Computed values

WMoS4 [P-3m1, no. 164], under biaxial strain of +1% in the (0001) plane by GFN1-xTB (tight binding) → volume per atom 17.6 Å³/atom
In3Ga5N8 [Pm, no. 6] by r²SCAN → harmonic mean of the directional hole effective masses 0.346 m₀
Li2FeAs2O7 [P-1] by PBE+U → net spin moment 0.33 μB per atom
Nb2CSb MAX phase by r²SCAN → crystal density 8.309 g cm⁻³, average nearest-neighbor distance 2.400 Å, lattice constant a 3.385 Å, c-axis length 12.87 Å, mean distance d_avg of the 6 nearest atoms from the Sb site 2.892 Å [experiment: a = 3.329, c = 13.21 Å (powder, X-ray diffraction)]
Ni3Sn4 [C2/m, no. 12], +1% strain along the [010] axis, no transverse cell relaxation by PET-MAD-S 1.6 (machine-learned potential) → strain energy Es 0.842 meV per atom, applied uniaxial stress (σ > 0 for tension) 1.496 GPa
Ba2SrHf3O9 [P4/mmm, no. 123] by HSEsol → calculated smallest valence-to-conduction band gap at the same k-point 5.306 eV
MnFeCo2Pt2Ni2 [P4/mmm, no. 123] by r²SCAN (remark: doubtful: it relaxed to a cell whose proportions differ from the given one's by over 8%) → volume per atom 12.6 Å³/atom
TiMoGe [R3m] by SevenNet-0 (machine-learned potential) → ΔEf -0.12 eV atom⁻¹
CaHfB4C4 [P4/m, no. 83] by MACE-MPA-0 (machine-learned potential) → ΔEf -0.30 eV atom⁻¹
TaNbSe5 [I4mm, no. 107], at 6 GPa by PBEsol → density of states within about 0.2 eV of the Fermi energy 0.691 states/eV per atom
BaPbHfZrO6 [Pmmm, no. 47], +1% uniaxial deformation along [010] by r²SCAN → distance from Pb to its farthest first-shell neighbor 2.976 Å, mean lateral strain ε_lat -0.268 %
antifluorite dipotassium selenide, +3% biaxial strain in (001), no Poisson relaxation by r²SCAN (remark: doubtful) → harmonic mean of the directional hole effective masses 3.261 m₀